Within DFT-r2SCAN, YSc$_{2}$In$_{2}$N$_{5}$ (space group Cmcm, #63) is found to have a hole conductivity effective mass (directional harmonic mean) of 0.585 m0 and a relative energy E$_{rel}$ (reference: I4mm ordering) of 2.993 meV atom⁻¹.
BaSiN$_{2}$ (space group P$\bar{6}$m2, #187) was studied in optB88-vdW (remark: doubtful: it includes the strain energy of another functional's geometry), where its enthalpy of formation equals 0.97 eV atom⁻¹.
Within DFT-PBE, CaGe$_{2}$ (space group Cmmm, #65) is found to have an enthalpy of formation of -0.38 eV atom⁻¹.
Within PET-OMat-S (machine-learned potential), rutile NiF$_{2}$ ([110] axis strained uniaxially by +0.8%) is found to have a total energy per atom referenced to zero strain of 0.403 meV atom⁻¹ and an axial stress under uniaxial loading (tensile positive) of 1.402 GPa.
Zr$_{5}$Al$_{2}$C$_{3}$ (space group R$\bar{3}$m, #166) was studied in DFT-r2SCAN, where its mean atomic volume equals 16.6 Å3/atom.
Within MACE-MPA-0 (machine-learned potential), AgScSe2 (space group I41/amd) is found to have an enthalpy of formation of -1.05 eV atom⁻¹.
Rb$_{2}$CrF$_{6}$ (space group Fm$\bar{3}$m, #225) ((001)-plane biaxial strain: +2%) was studied in DFT-PBE, where its computed electronic band gap equals 0.00 eV.
wurtzite BN ([0001] axis strained uniaxially by +1%) was studied in PBE+D3(BJ), where its mean atomic volume equals 5.9 Å3/atom. In the lab, unstrained BN (F-43m) shows a volume of 5.91 Å³/atom (diffraction).
Within DFT-PBEsol, Pb$_{2}$FeO$_{3}$ (space group Immm, #71) is found to have an enthalpy of formation of -1.10 eV atom⁻¹.
Within MACE-MPA-0 (machine-learned potential), LaYAl$_{2}$O$_{6}$ (space group I$\bar{4}$2m, #121) ((001)-plane biaxial strain: -2.4%) is found to have a mean atomic volume of 10.5 Å3/atom.
HfZrNbN$_{3}$ (space group P3m1, #156) was studied in PET-MAD-S 1.6 (machine-learned potential), where its lowest optical-branch frequency at the BZ center (negative for an imaginary mode) equals 73.70 1/cm.
Within rigid-ion Morse (force field), MgZn$_{2}$O$_{3}$ (space group P3m1, #156) ((10$\bar{1}$0)-plane biaxial strain: -1.5%) is found to have a mean atomic volume of 11.6 Å3/atom.
Within DFT-PBE, AuZn$_{2}$Sn$_{2}$ (space group Ccc2, #37) ([010] axis strained uniaxially by -0.75%) is found to have a mean atomic volume of 22.0 Å3/atom.
Within PBEsol0, tetragonal SiS$_{2}$ (space group I$\bar{4}$2d, #122) ((001)-plane biaxial strain: -0.75%) is found to have a computed electronic band gap of 4.35 eV.
Al₂YLuO₆ (space group Pmma) (Pmma-ordered, unlike-pair fraction 67%) was studied in DFT-PBE, where its m$_{e}$* equals 0.79 m0.
Within SevenNet-l3i5 (machine-learned potential), GaAl2B3N6 (space group P3m1) is found to have a G$_{H}$ of 66.64 GPa, a VRH Young's modulus of 181.8 GPa, a stiffness matrix element C11 of 296.3 GPa, a stiffness matrix element C12 of 238.3 GPa, a stiffness matrix element C13 of 106.6 GPa and a stiffness matrix element C33 of 521.2 GPa.
Within PET-MAD-S 1.6 (machine-learned potential), ordered Sn$_{1.5}$Ge$_{1.5}$N$_{4}$ (space group Pm, #6) is found to have a G$_{H}$ of 45.19 GPa and a VRH Young's modulus of 119.2 GPa.
Within PBE+D3(BJ), Sb₂SSeTe (space group R3m, rhombohedral) is found to have a m$_{e}$* of 0.16 m0.
Within DFT-r2SCAN, RuAl$_{4}$ (space group C2/m, #12) (P = 10 GPa) is found to have a mean atomic volume of 13.9 Å3/atom.
L12 NbRh$_{3}$ was studied in MACE-MPA-0 (machine-learned potential), where its mean atomic volume equals 15.0 Å3/atom. In experiments on NbRh3 (Pm-3m), the volume is 14.34 Å³/atom (diffraction).
GaAlNP (space group P3m1, #156) (P = 6 GPa) was studied in DFT-PBEsol, where its mean atomic volume equals 14.8 Å3/atom.
Within DFT-PBEsol, SrCa (space group Pmma) is found to have a mean atomic volume of 46.3 Å3/atom.
Pb$_{4}$C$_{3}$Ge (space group P$\bar{4}$m2, #115) was studied in DFT-r2SCAN (remark: without LO-TO splitting), where its highest-frequency Γ mode without LO–TO splitting equals 493 1/cm.
PdNiGe2 (space group P21/m) (+3% biaxial strain in the (010) plane) was studied in DFT-PBE, where its density of states within about 0.2 eV of the Fermi energy equals 0.361 states/eV per atom, its total energy per atom referenced to zero strain equals 6.369 meV atom⁻¹ and its mean in-plane stress σ$_{∥}$ (positive = tensile) equals 2.481 GPa.
In$_{3}$PAs$_{2}$ (space group I$\bar{4}$m2, #119) was studied in GFN1-xTB (tight binding) (remark: without LO-TO splitting), where its highest-frequency Γ mode without LO–TO splitting equals 331 1/cm.
Within DFT (LDA), Zr$_{2}$HfC$_{3}$ (space group I4/mmm, #139) is found to have a computed electronic band gap of 0.00 eV.
cubic double perovskite Ba$_{2}$CaOsO$_{6}$ ((111)-plane biaxial strain: +2.25%) was studied in PET-OMat-S (machine-learned potential), where its mean atomic volume equals 15.5 Å3/atom. When unstrained Ba2CaOsO6 (Fm-3m) is measured, the volume is 14.60 Å³/atom (diffraction).
Within MACE-MPA-0 (machine-learned potential), ordered Hf$_{0.25}$Zr$_{0.25}$Ti$_{0.5}$N (space group Pmmm, #47) is found to have a mean atomic volume of 10.9 Å3/atom.
ordered Sn$_{0.9}$Si$_{0.1}$ (space group R3m, #160) was studied in PET-OMAD-S (machine-learned potential), where its G$_{H}$ equals 18.15 GPa, its VRH Young's modulus equals 47.61 GPa, its stiffness matrix element C11 equals 68.72 GPa, its stiffness matrix element C12 equals 28.46 GPa, its stiffness matrix element C13 equals 27.61 GPa and its stiffness matrix element C33 equals 74.61 GPa.
H$_{2}$HgSiO$_{4}$ (space group Pmc2$_{1}$, #26) was studied in DFT-r2SCAN, where its m$_{e}$* equals 0.33 m0.
Within HSE06@PBE, Ba$_{2}$ZrPbO$_{6}$ (space group Fm$\bar{3}$m, #225) (+2% equibiaxial strain in (111), other strain components zero) is found to have a computed lowest direct bandgap of 3.643 eV.
LiLa$_{2}$FeO$_{6}$ (space group R$\bar{3}$, #148) ((0001)-plane biaxial strain: -2.4%) was studied in DFT-PBEsol, where its mean atomic volume equals 10.6 Å3/atom.